Sr4GaSi3 (Pmm2); Meep, on r2SCAN; extinction ratio of the wire-grid polariser at a wavelength of 365 nm 26.3 dB; 365 nm transmittance as a wire-grid polarizer 65 %
Mo1 N1 (P6$_{3}$/mmc); r2SCAN; r2SCAN square-wire resistivity ρ (w = 8 nm, T = 300 K, any SOC correction included) 19.3 uOhm cm; Drude relaxation time at 300 K (r2SCAN, with any spin-orbit correction) 5.6 fs; Ziman resistivity ρ$_{e}$-ph at T = 77 K 2.17 uOhm cm; r²SCAN intraband plasma frequency with spin-orbit coupling correction, if any 6.83 eV; phonon-limited TCR at 300 K (r2SCAN, including any SOC correction) 0.406 % per K; resistivity anisotropy ρ$_{max}$/ρ$_{min}$ (r2SCAN, with any spin-orbit correction) 4.13
Ge1 In1 Sr2 (10$\bar{2}$) surface (P2$_{1}$/m); r2SCAN+rVV10; WF 2.85 eV
rock-salt SrS; r2SCAN; bulk modulus K 52 GPa [experiment: bulk modulus = 58 GPa (powder)]
O6 Pb1 Ti2 (P$\bar{3}$1m); HSE06; theoretical lowest direct bandgap 2.97 eV; crystallographic density D$_{x}$ 6.53 g cm⁻³; E$_{compound}$ − E$_{competing}$ phases 39 meV per atom
chalcopyrite-type BeSiP$_{2}$; r2SCAN; r2SCAN-BTE phonon thermal conductivity at 300 K, maximised over all directions 131.02 W/m-K
Ge2 O7 Sc2 (P2$_{1}$/m); r2SCAN; net magnetic moment μ 0.00 μ_B/atom
GaAlAsP (R3m), temperature: 300; HSE06; lattice thermal conductivity along the c axis at 300 K (BTE, HSE06) 39.36 W/m-K
ScTi (P-6m2); r2SCAN; heat of formation 0.12 eV atom⁻¹
Sc2S (P4/nmm); r2SCAN; principal plasma energy ratio ħω_p,mid/ħω_p,max 1; planar-surface α$_{s}$ 47 %; daylight transmittance at a film thickness of 10 nm 49 %; plasmonic figure of merit −ε′/ε″ at 633 nm 0.56; power reflection coefficient at 633 nm 55 %; variation of reflectance R with polarisation at 633 nm 17 points
Cu1 Mn1 Sb2 (10$\bar{1}$0) surface (P$\bar{3}$m1); r2SCAN; surface formation energy 0.62 J/m2
Ba4SrO5 (R-3m); r2SCAN; V/N 20.4 A^3/atom
1T-TiTe2 (P-3m1); G0W0@r2SCAN; G0W0 quasiparticle lifetime of electrons 2 eV above the Fermi level 3.1 fs; hot-electron inelastic mean free path at 2 eV calculated with G0W0 0.8 nm; hot-electron inelastic mean free path at 5 eV calculated with G0W0 1.73 nm; τ$_{h}$ at 2 eV (G₀W₀) 7.0 fs; hole IMFP at 2 eV (G0W0) 3.0 nm
Cu1 Hf3 Si3 (C2/m), gap: HSE06, wavelength: 365, period: 100, width: 30, height: 150; an index that was given by hand (remark: with an index that was given by hand); extinction ratio of the wire-grid polariser at a wavelength of 365 nm 31.8 dB; 365 nm transmittance as a wire-grid polarizer 67 %; thin-film refractive index (n) at λ = 365 nm 2.48; extinction coefficient κ of the film at a wavelength of 365 nm 3.02
RhSbTe (P213); strained cells' stresses (r2SCAN); longitudinal modulus C$_{L}$ as entered in AMSET 210 GPa
Cl1 Cu6 Gd1 O8 (Fm$\bar{3}$m); r2SCAN+U; rigidity modulus 53 GPa; Young's modulus (Y) 143 GPa
half-Heusler TiPtGe (F-43m); an optimally tuned hybrid with spin-orbit coupling; theoretical band gap E$_{g}$ 1.27 eV
Ca3 Nb2 O8 (I4$_{1}$/a); r2SCAN, of the electrons alone, at long wavelengths; refractive index anisotropy (Δn) 0.013; refractive index 2.022
Al1 In1 O3 (P6$_{3}$/mmc); r2SCAN, without spin-orbit coupling, over all directions; conduction-band effective mass 0.30 mₑ
Ge2 O6 Zr1 (P$\bar{3}$1m); perturbation theory (r2SCAN); electronic contribution to the dielectric constant as entered in AMSET 4.3
Cu3 S2 Ta1 Te2 (Cmm2); r2SCAN; heat of formation -0.52 eV atom⁻¹
Sr3MnN3 (P63/m); r2SCAN; crystallographic density D$_{x}$ 4.49 g cm⁻³; E$_{compound}$ − E$_{competing}$ phases -26 meV per atom; cohesive energy 4.17 eV atom⁻¹; electronic DOS g(E$_{F}$) 0.45 per eV per atom
Nb8 Ru1 (012) surface (Fmmm); r2SCAN+rVV10; surface formation energy 2.84 J/m2
Ba1 Ni1 O6 Sr1 W1 (F$\bar{4}$3m); r2SCAN+U, with HSE06's ε∞; ω$_{max}$(Γ) with LO–TO splitting 842 1/cm